reaction MoOCl4(g) + 2 chd(g) → Mo(s) + 2 C6H6(g) + 1/2 O2(g) + 4 HCl(g), chd: 1,3-cyclohexadiene | rev-vdW-DF2 (remark: this method missed its lab check, putting depositions too far uphill) | ΔEel for the reaction: 2.84 eV | Gibbs reaction energy at 200 °C, all gases at 1 bar each: 0.29 eV | Gibbs reaction energy at 300 °C, all gases at 1 bar each: -0.16 eV | Gibbs reaction energy at 400 °C, all gases at 1 bar each: -0.61 eV
Pt(111) (clean surface), reaction Hf(NEtMe)4 → C12H31HfN4* + H* (by C-H scission; Hf(NEtMe)4 = tetrakis(ethylmethylamido)hafnium), surface cell area 1.07 nm² | r2SCAN+rVV10 (remark: crowded by its periodic images; its electronic state is in doubt) | Bader partial charge on the reacting C atom in the transition-state structure: 0.61 e | Bader partial charge on the reacting H atom in the transition-state structure: 0.00 e
HF-mediated Si–N bond breaking with H3O⁺ participation in the Si(NHSiH3)(NH2)2-NH2 cluster model of SiN_x in aqueous media, 1 M pre-complexed etchant, +3 explicit H2O, associative route | ωB97M-V/SMD//B3LYP-D4 (remark: this method missed its lab check) | Gibbs free energy of the reactant complex relative to the separated reactants at 25 °C: -35.1 kJ mol⁻¹ | activation free energy from the separated reactants to the first transition state (Si–O bond formation) at 25 °C: -27.5 kJ mol⁻¹ | Gibbs energy change from the separated reactants to the first intermediate (adduct) at 25 °C: -54.9 kJ mol⁻¹ | Gibbs free energy of the second intermediate (adduct) relative to the separated reactants at 25 °C: -83.7 kJ mol⁻¹ | Gibbs free energy change at 25 °C from the separated reactants to the third transition state (2 H transfers): -67.0 kJ mol⁻¹ | Int3 adduct free energy vs. free reactants (25 °C): -100.7 kJ mol⁻¹
amorphous Si3N4 with 4.3 NH2 and 4.3 NH per nm², reaction [C5H7O2]* + Mo(cht)(CO)3 → [C5H7O2]Mo(cht)(CO)2* + CO (Mo(cht)(CO)3 = tricarbonyl(cycloheptatriene)molybdenum) at a full inhibitor layer of acetylacetone (enol) (bound by Hacac + NH2* → C5H7O2* + NH3; 3.4 per nm²), 1.16 nm² cell, gas at 10 Pa | transition-state theory on ωB97M-V//r2SCAN+rVV10 (remark: not checked against measurements; an unconfirmed saddle; its edge-sharing tetrahedra may be unusually reactive; one patch of a glass that a learned potential made; the slab has a lower form; with estimated vibrations) | log10 of the net turnover frequency in s⁻¹ at 150 °C, neglecting competing reactions: -11.6 | log10 of the net turnover frequency in s⁻¹ at 250 °C, neglecting competing reactions: -9.6 | log10 of the net turnover frequency in s⁻¹ at 350 °C, neglecting competing reactions: -8.2
orthorhombic iridium monosilicide (IrSi) (Pnma), (001) facet, outer planes as cut: Si/Ir/Ir/Si at depths of 0.0/0.9/1.4/2.3 Å, axes: 5.6 × 3.3 × 6.3 Å | RPBE//rev-vdW-DF2 (remark: not checked against measurements) | electron work function: 4.65 eV [measured: IrSi (Pnma): work function 5.08 eV (photoemission in UHV)]
monoclinic hafnium oxide, substitutional Lu impurity at the Hf site (LuHf), ground-state structure at each charge state q | DFT-r2SCAN (remark: not checked against measurements) | defect relaxation volume in charge state -1 at EF = E_VBM: 5.6 Å³ | Ω_rel for q = -1 with EF at the conduction-band minimum: 4.7 Å³ | linear strain dependence of the formation energy under in-plane biaxial tension on (001), defect charge -1, Fermi level pinned at the valence band edge: -115 meV/% | strain coefficient of the formation energy for uniaxial stress along [100], tension positive, charge state q = -1, EF = VBM: -68 meV/%
amorphous InGaZnO4 of low density (5.53 g/cm³), Ga atom (bonded to 4 O at 1.82 to 1.91 Å), defect-free, quenched sample 2 | LAK on r2SCAN geometries (remark: such values missed their lab check; a learned potential made the glass) | ⁷¹Ga quadrupolar coupling constant C_Q: -16.6 MHz
aqueous ligand substitution [WO2F2(OH)(H2O)]⁻ + HF → [WO2F3(H2O)]⁻ + H2O | ωB97M-V/SMD//B3LYP-D4 with 12 explicit outer waters plus a DLPNO-CCSD(T) correction found without them (remark: not checked against measurements, and ωB97M-V/SMD's mean absolute error on binding constants is 1.8 log units) | common logarithm of the reaction equilibrium constant at 25 °C: 1.6
a-In-Zn-O (cation ratio In:Zn = 2:1), In atom (neighbours O at 2.02, 2.07, 2.10, 2.29 and 2.37 Å; nearest metal Zn at 2.78 Å; 2.72 Å from the defect) at an O vacancy holding one H (charge 0; as H on metal; the missing O was bonded to 3 In; nearest metals In at 2.0 Å, In at 2.0 Å, In at 2.7 Å, In at 3.4 Å and In at 3.5 Å) | HSE06 on r2SCAN geometries (remark: a learned potential made the glass; it may ionize in a larger cell; this form is never the stable one in HSE06) | atomic s spin population ρs in the PAW sphere: -0.001 electrons | p-orbital spin population in the atom's PAW sphere: 0.002 electrons | d-orbital spin population in the atom's PAW sphere: 0.004 electrons
dissociative electron attachment to gas-phase HCOF yielding H⁻ and FCO | B2GP-PLYP-D3(BJ)//ωB97X-D3(BJ) (remark: not checked against measurements) | 0 K thermochemical threshold energy: 3.70 eV
W(110) (clean surface), reaction [C5H14NSi]* + AlEt3 → Et* + [C5H14NSi]AlEt2* (AlEt3 = triethylaluminium) at a full inhibitor layer of (dimethylamino)trimethylsilane (bound by SiMe3(NMe2) → SiC5H14N* + ½ H2; 2.0 per nm²), 1.48 nm² slab cell, gas phase at 10 Pa | transition-state theory on optB88-vdW//r2SCAN+rVV10 (remark: not checked against measurements; the product can fall back, so it assumes a further step that takes 1 s; with estimated vibrations) | log10 of the net turnover frequency in s⁻¹ at 150 °C, neglecting competing reactions: -17.3 | log10 of the net turnover frequency in s⁻¹ at 250 °C, neglecting competing reactions: -16.8 | log10 of the net turnover frequency in s⁻¹ at 350 °C, neglecting competing reactions: -16.6
2H-molybdenum diselenide (P63/mmc), N in an interstitial position (N_i) | r2SCAN+rVV10 with HSE06 band edges (remark: not converged with the cell's size; a lower state may be missing) | transition level ε(0/+) measured from the VBM: 0.22 eV | transition level ε(0/+) measured down from the CBM: 1.17 eV
α-quartz silica, C–As defect pair (CO–AsSi), charge 0, spin 1/2, about C1 symmetry, nucleus: As with 2 O at 1.79 to 1.80 Å and 1 C at 1.89 Å, part of the defect, 1.89 Å from the atom with the most spin | r2SCAN on HSE06 geometries | CQ(⁷⁵As): -293 MHz | spin density integrated over the atom's Voronoi cell: 0.018 electrons
the 180° domain wall on (010) in polar orthorhombic (Pca21) Zr0.750Ce0.250O2, with the tetragonal pattern reversed and the polar layers in register, which is locally Pbca, one random arrangement of 168 sites | r2SCAN+rVV10 | a-axis lattice parameter (single domain): 5.333 Å | lattice constant b (of a single domain): 5.165 Å | lattice parameter c of a single domain: 5.203 Å
clean aluminum (111) surface, reaction MoCl5 → MoCl4* + Cl* (dissociative adsorption), 1.10 nm² supercell | rev-vdW-DF2//r2SCAN+rVV10 (remark: r2SCAN+rVV10 missed its lab check on barriers) | activation energy from the adsorbed state: 0.06 eV | ETS − E(separated reactants): -3.39 eV | barrier for the reverse reaction: 0.60 eV
Si(100)-(2×1) surface with every surface dimer terminated by one Cl per atom, etch step H(g) → H (on its neighbour Si), with the surface's Si-Si parted (the first reaction of H• near the Si-Si back bond of (*Si)2(*SiCl)SiCl), 1.18 nm² supercell | HSE06-D3(BJ)//r2SCAN+rVV10 (remark: not checked against measurements) | adsorption energy before reaction (negative if bound): -0.02 eV | reaction energy with the separated reactants as the zero of energy: -0.92 eV
cubic tantalum (Ta) (Im-3m), Sn on Ta's site at the coherent twin boundary on (112), after shear displacement parallel to the boundary plane, starting from the ideal structure | DFT-r2SCAN (remark: not checked against measurements) | segregation energy at the site closest to the fault plane (negative = bound): -0.046 eV
hydrogen-doped In2O3 (Ia-3) containing 9.5×10²⁰ cm⁻³ of substitutional H_O (2.08% of that sublattice), periodic array of neutral dopants, at the undoped r2SCAN lattice, site symmetry 1 | DFT-r2SCAN (remark: not checked against measurements) | average bond length around H: 2.294 Å | d_min(H–NN): 2.041 Å | maximum H–ligand bond length: 2.498 Å | distance of H from the ideal lattice position: 0.20 Å | average bond length of the replaced host atom before doping: 2.188 Å
a-In-Ga-O (cation ratio In:Ga = 1:1), In atom (bonded to 6 O; 3.91 Å from the defect) at an O vacancy holding one H (charge +1; as H on metal; the missing O was bonded to 1 In and 3 Ga; nearest metals Ga at 1.8 Å, In at 2.0 Å, Ga at 2.5 Å, Ga at 2.7 Å and Ga at 3.0 Å) | DFT-r2SCAN (remark: such values missed their lab check, which had only other elements; a learned potential made the glass) | ¹¹⁵In quadrupolar coupling constant C_Q: 215 MHz | electric-field-gradient (EFG) asymmetry η: 0.83
C dangling bond back-bonded to three Si atoms near the interface of SiO2 on the polar faces of 4H-SiC (model 4), 1.0 Å into the 4H-SiC from interface 2, the C face, (000-1), of 4H-SiC against SiO2, Fermi level at the VBM of 4H-SiC, against H2 molecules | DFT-r2SCAN (remark: one site in one model; not checked against measurements) | formation energy starting from the H-saturated site, charge state q = 0: 2.04 eV | formation energy starting from the H-saturated site, charge state q = -1: 3.34 eV
AlN with 8.33% cation-site In doping in the layered-hexagonal (h-BN-type) phase, layers held planar, pinned to the wurtzite polymorph's (0001) surface mesh, biaxial in-plane strain of -2%, cation disorder from a single Al44In4N48 SQS | DFT-PBEsol (remark: not checked against measurements) | energy above the wurtzite film: 602.1 meV per formula unit
O vacancy near the interface of SiO2 on polar GaN surfaces, 1.8 Å into the amorphous SiO2 from interface 2, the N face, (000-1), of GaN against SiO2, at a site bonded to 1 Ga + 1 Si | DFT-HSE06 (remark: one site in one model) | total spin moment in charge state 0: 0.00 μ_B | smallest Si-Ga spacing across the vacancy for defect charge 0: 2.48 Å
gas-phase dissociative electron attachment e⁻ + BMe2(NMe2) → BMe(NMe2) + CH3⁻ | PBE0-D3(BJ)//ωB97X-D3(BJ) (remark: not checked against measurements) | 0 K thermochemical threshold energy: 4.28 eV
Si2N2O (Cmc21), Cu on Si's site, charge -2, spin 1/2, about C1 symmetry, nucleus: Cu with 1 O at 1.85 Å and 3 N at 1.89 to 2.02 Å, part of the defect and with the most spin | r2SCAN on HSE06 geometries (remark: transition-metal guests' couplings missed their lab check; the orbital term is left out, and may be large) | dipolar ⁶³Cu hyperfine coupling A_dip (A∥ = A_iso + 2A_dip): 212 MHz